- zinc-blende ZnS (space group F-43m): PET-OMat-S (machine-learned potential) speed of sound (longitudinal, polycrystalline) 5.341 km s⁻¹, transverse wave speed c_T in a polycrystalline solid 2.896 km s⁻¹, Debye temperature from elastic wave velocities 353.2 K; vs observed: longitudinal speed of sound = 5.31 km/s (sphalerite), transverse speed of sound = 2.776 km/s (295 K, Voigt-Reuss-Hill average of measured elastic constants), Debye temperature = 330 K (cubic)
- fcc Cu: PBE+D3 (remark: doubtful) speed of sound (longitudinal, polycrystalline) 5.178 km s⁻¹, transverse wave speed c_T in a polycrystalline solid 2.638 km s⁻¹, Debye temperature from elastic wave velocities 392.6 K; vs observed: longitudinal speed of sound = 4800 m/s (298 K, approximate typical value), transverse speed of sound = 2.26 km/s (293 K, isotropic solid), Debye temperature = 345 K (0 K, from elastic constants)
- InBPAs (space group Ima2, No. 46): PET-OMat-S (machine-learned potential) speed of sound (longitudinal, polycrystalline) 5.302 km s⁻¹, transverse wave speed c_T in a polycrystalline solid 2.929 km s⁻¹, Debye temperature from elastic wave velocities 361.6 K
- B2 RhAl: MACE-MPA-0 (machine-learned potential) speed of sound (longitudinal, polycrystalline) 6.548 km s⁻¹, transverse wave speed c_T in a polycrystalline solid 3.606 km s⁻¹, Debye temperature from elastic wave velocities 502.4 K
- bcc Nb: GFN1-xTB (tight binding) speed of sound (longitudinal, polycrystalline) 4.270 km s⁻¹, transverse wave speed c_T in a polycrystalline solid 2.090 km s⁻¹, Debye temperature from elastic wave velocities 261.5 K; vs observed: longitudinal speed of sound = 5.122 km/s (cubic, 0 K), transverse speed of sound = 2092 m/s (293 K), Debye temperature = 277 K (calorimetric, low-temperature specific heat)
- Li3Ag (space group I4/mmm): PBE+D3(BJ) speed of sound (longitudinal, polycrystalline) 3.711 km s⁻¹, transverse wave speed c_T in a polycrystalline solid 1.861 km s⁻¹, Debye temperature from elastic wave velocities 250.0 K
- Co₂P (space group Fm-3m, No. 225), on the lattice of Ir2P: PET-OMat-S (machine-learned potential) speed of sound (longitudinal, polycrystalline) 4.385 km s⁻¹, transverse wave speed c_T in a polycrystalline solid 2.683 km s⁻¹, Debye temperature from elastic wave velocities 361.1 K
- gamma-CuI (space group F-43m, No. 216): PET-OMat-S (machine-learned potential) speed of sound (longitudinal, polycrystalline) 3.155 km s⁻¹, transverse wave speed c_T in a polycrystalline solid 1.451 km s⁻¹, Debye temperature from elastic wave velocities 160.6 K; vs observed: longitudinal speed of sound = 2.797 km/s (zincblende, single crystal, 300 K, Hill average of single-crystal constants, ultrasonic pulse), Debye temperature = 181 K (zincblende)
- RhAl3 (space group Pm-3m): PET-OMat-S (machine-learned potential) speed of sound (longitudinal, polycrystalline) 6.262 km s⁻¹, transverse wave speed c_T in a polycrystalline solid 3.098 km s⁻¹, Debye temperature from elastic wave velocities 424.5 K
- Cr3Te (space group Fm-3m): PET-OMat-S (machine-learned potential) speed of sound (longitudinal, polycrystalline) 4.952 km s⁻¹, transverse wave speed c_T in a polycrystalline solid 2.477 km s⁻¹, Debye temperature from elastic wave velocities 342.4 K
- beta-HgS: PET-OMat-S+D3(BJ) (machine-learned potential) speed of sound (longitudinal, polycrystalline) 3.250 km s⁻¹, transverse wave speed c_T in a polycrystalline solid 1.505 km s⁻¹, Debye temperature from elastic wave velocities 170.5 K; vs observed: HgS (cinnabar, P3121): longitudinal speed of sound = 2.4 km/s, transverse speed of sound = 1.27 km/s; HgS (phase not stated): Debye temperature = 152 K (calorimetric, extrapolated to 0 K)
- RbLiTa₂O₆ (space group Fm-3m, No. 225): MACE-MPA-0+D3(BJ) (machine-learned potential) speed of sound (longitudinal, polycrystalline) 6.936 km s⁻¹, transverse wave speed c_T in a polycrystalline solid 4.018 km s⁻¹, Debye temperature from elastic wave velocities 567.9 K